First-principles data

compound; symmetry; case; method; remark; result; experiment
tetragonal Al₃CuAg₂W₂; #99; -; EAM (force field); -; volume 16.3 Å³ per atom; -
triclinic Fe₂YLaC₄; #1; 2 + 2 superlattice; PBEsol; doubtful; "density 6.429 g/cm³; mean distance to the nearest neighbour 1.842 Å; lattice constant a 3.736 Å; lattice constant b 3.742 Å; lattice constant c 14.53 Å; mean distance from Y to its 14 nearest neighbours 2.803 Å"; -
D019 SnTi₃; -; -; WC; -; "reflectance at 589 nm 53.49 %; refractive index at 589 nm 3.084; extinction coefficient at 589 nm 3.138; refractive index at 193 nm 1.306; extinction coefficient at 193 nm 2.451"; -
Au3InBiSb; Cmmm; 1 + 1 superlattice; PBEsol; -; density of states within about 0.4 eV of the Fermi level 0.459 states/eV per atom; -
orthorhombic AuPt₄Ru; #38; -; r²SCAN; -; theoretical band gap 0.00 eV; -
hexagonal CuLuSi; #194; -; PBEsol; -; formation energy -0.67 eV per atom; -
Ta2V; P4/mmm; -; r²SCAN; -; "lattice constant a 3.203 Å; lattice constant c 9.657 Å; density 13.84 g/cm³; mean distance to the nearest neighbour 2.757 Å; mean distance from V to its 8 nearest neighbours 2.741 Å"; -
tetragonal Co₈VNbLu₂; #115; 1 + 1 superlattice; r²SCAN; -; "density of states within about 0.4 eV of the Fermi level 1.024 states/eV per atom; spin polarisation near the Fermi level -19.84 %; largest spin moment on one atom 1.816 μB"; -
In₂Ca₂S₅; -; two-dimensional crystal, two layers, turned 180°, S over S; HSE06+D3; -; "lattice constant a 4.008 Å; mean distance to the nearest neighbour 2.543 Å; height between the outermost atoms 30.13 Å; spacing of the two layers' centres 16.99 Å"; -
tetragonal GaAlPd₂; #123; 1 + 1 superlattice; rev-vdW-DF2; -; "density of states within about 0.4 eV of the Fermi level 0.372 states/eV per atom; shear modulus (Hill average) 30.64 GPa; Young's modulus (Hill average) 85.77 GPa; Poisson's ratio (Hill average) 0.400; longitudinal speed of sound in a polycrystal 4.588 km/s; transverse speed of sound in a polycrystal 1.875 km/s"; -
monoclinic GdRbSeS; #10; -; PBEsol; -; "lattice constant a 7.171 Å; lattice constant b 4.142 Å; lattice constant c 8.087 Å; density 5.121 g/cm³; mean distance to the nearest neighbour 2.935 Å; β of the conventional cell 107.2 °"; -
monoclinic Bi₂Sn₂InTl; #6; 1 + 1 superlattice; PBEsol; -; volume 28.3 Å³ per atom; -
monoclinic CoVSiGe; #11; 2 + 2 superlattice; PBEsol; -; density of states within about 0.4 eV of the Fermi level 0.773 states/eV per atom; -
epsilon-Cu3Sn; Pmmn; -; PBEsol; -; volume 13.8 Å³ per atom; volume 14.05 Å³/atom (diffraction)
LiCuAl2Se2S2; P-4; 2 + 2 superlattice; PBEsol; -; mean electron effective mass 0.21 electron masses; -
cubic ZnMgC; #216; 1 + 1 superlattice; PBEsol; -; volume 12.0 Å³ per atom; -
rock-salt InSb; Fm-3m; -; r²SCAN; -; volume 28.2 Å³ per atom; InSb (F-43m): volume 33.85 Å³/atom (diffraction)
Cr6CuPt; P-4m2; 2 + 2 superlattice; SevenNet-0 (machine-learned potential); -; bulk modulus 252 GPa; -
orthorhombic PbZrO₃ (lead zirconium oxide); #38; -; vdW-DF-C09; -; mean electron effective mass 0.35 electron masses; -
NiTe; -; sheet; LDA; -; density of states within about 0.2 eV of the Fermi level 0.910 states/eV per atom; -
α-cristobalite germanium oxide; -; -; PBEsol; -; theoretical band gap 3.38 eV; GeO2 (rutile, P42/mnm): band gap 4.68 eV
orthorhombic InZnPO; #26; -; HSE06; doubtful: it includes the strain energy of another functional's geometry; formation energy -0.77 eV per atom; -
Zr2Ta2Pt4SiGe3; Pm; 1 + 1 superlattice; PET-OMAD-S (machine-learned potential); -; "shear modulus (Hill average) 68.76 GPa; Young's modulus (Hill average) 184.1 GPa; highest zone-centre vibration of the computed cell 388.8 cm⁻¹; Poisson's ratio (Hill average) 0.339; longitudinal speed of sound in a polycrystal 4.554 km/s; transverse speed of sound in a polycrystal 2.249 km/s"; -
triclinic FeAgCl₃I; #1; -; PBEsol; -; volume 30.0 Å³ per atom; -
monoclinic PNBrCl; #8; 1 + 1 superlattice; evGW@r2SCAN; -; theoretical band gap 7.65 eV; -
inverse Heusler GaCoFe₂; -; -; r²SCAN; -; net magnetic moment 1.59 μB per atom; GaCoFe2 (L2_1, Fm-3m): saturation moment per atom 1.27 μB
rhombohedral WReLi₄S₆; #155; 2 + 2 superlattice; r²SCAN; -; theoretical band gap 0.00 eV; -
orthorhombic SrBaCs₂Sb₂; #49; 1 + 1 superlattice; r²SCAN; -; formation energy -0.99 eV per atom; -
Au3GaTe2Se2; Fmm2; 1 + 1 superlattice; r2SCAN+D4; -; formation energy -0.11 eV per atom; -
rock-salt calcia; -; -; PBEsol; -; "Poisson's ratio (Hill average) 0.219; longitudinal speed of sound in a polycrystal 8.072 km/s; transverse speed of sound in a polycrystal 4.842 km/s; elastic Debye temperature 667.9 K"; Poisson's ratio 0.21 (lime), longitudinal speed of sound 7.945 km/s (lime, polycrystal, 298 K, 98% dense, ultrasonic interferometry), transverse speed of sound 4.932 km/s (rock salt, 298 K, Hill average of single-crystal constants, ultrasonic pulse), Debye temperature 648 K (from elastic constants at 80-270 K)
rhombohedral GaInHf₄C₂; #166; 2 + 2 superlattice; r²SCAN; -; "density 11.36 g/cm³; mean distance to the nearest neighbour 2.456 Å; lattice constant a 3.297 Å; lattice constant c 85.95 Å; mean distance from Ga to its 12 nearest neighbours 3.107 Å; mean distance from In to its 12 nearest neighbours 3.213 Å"; -
rhombohedral ScRbSe₂; #160; -; r²SCAN; -; volume 27.7 Å³ per atom; -